We ran MACE-MPA-0 (machine-learned potential) on an arsenic-for-selenium substitution (As_Se) (site 1 of 3) in trigonal NbMoSe3Te (P3m1) (on 1 of 12 sublattice sites) (remark: doubtful: it includes the strain energy of another functional's geometry) and found that its ΔE_sub is 1.48 eV.
When orthorhombic HfTi3O8 (C222) is calculated with GGA-PBE (remark: doubtful: it includes the strain energy of another functional's geometry), the mixing energy relative to TiO2 and HfO2 in the I41/amd structure is 11.06 meV/atom.
When bulk CdSe (zincblende, F-43m) is measured, the band gap is 1.7 eV (300 K). When the (1 1 0) surface of sphalerite-type CdSe (film thickness 8.6 Å) is calculated with HSE06@PBE, the computed electronic band gap is 2.15 eV.
Experiment gives undoped TlScS2 (P63/mmc) a band gap of 1.51 eV (optical). When a tin-for-scandium substitution (Sn_Sc) in hexagonal TlScS2 (P63/mmc) (biaxial ε∥ = +1% on (0001), doping level 1/8) is calculated with HSE03 (remark: doubtful), the computed widest band gap in the vicinity of the Fermi level is 0.377 eV, the net spin magnetization integrated over the cell is 0.500 μB and the largest single-site spin moment (m_max) is 0.095 μB.
We ran GGA-PBEsol on a neutral native hydrogen interstitial (H_i) in tetragonal NaH (I4/mmm) ((001)-oriented, in-plane biaxial strain of +0.5%, supercell size 32 atoms) and found that its maximum host-atom displacement is 0.495 Å.
We ran DFT-LDA on the (11-20) surface of hexagonal Al2CO (P-6m2) (film thickness 3.4 Å) and found that its computed minimum direct band gap is 2.486 eV.
We ran r2SCAN meta-GGA on the (11-20) surface of hexagonal La3ScGe3 (P-6m2) (film thickness 9.4 Å) and found that its ionization potential is 3.03 eV.
When N substituting for O (4-fold site) in Na2Cu2TeO6 (C2/m) (1 in 24) is calculated with GGA-PBE, the net spin magnetization integrated over the cell is 1 μB and the largest single-site spin moment (m_max) is 0.556 μB.
When rhombohedral Ga4AlSb5 (R3m) is calculated with GGA-PBEsol (remark: without LO-TO splitting), the highest-frequency Γ mode without LO–TO splitting is 322 cm^-1.
When the (0 1 0) surface of monoclinic InAl3AsBi3 (Cm) (film thickness 6.6 Å) is calculated with DFT-LDA, the vacuum work function is 4.86 eV.
When the (1 1 0) surface of orthorhombic HfTiGe2Si2 (F222) (film thickness 4.4 Å) is calculated with GGA-PBE, the vacuum work function is 4.49 eV.
We ran PET-OMAD-S (machine-learned potential) on rhombohedral Ta3W3Al2 (R32) and found that its K0 is 205 GPa.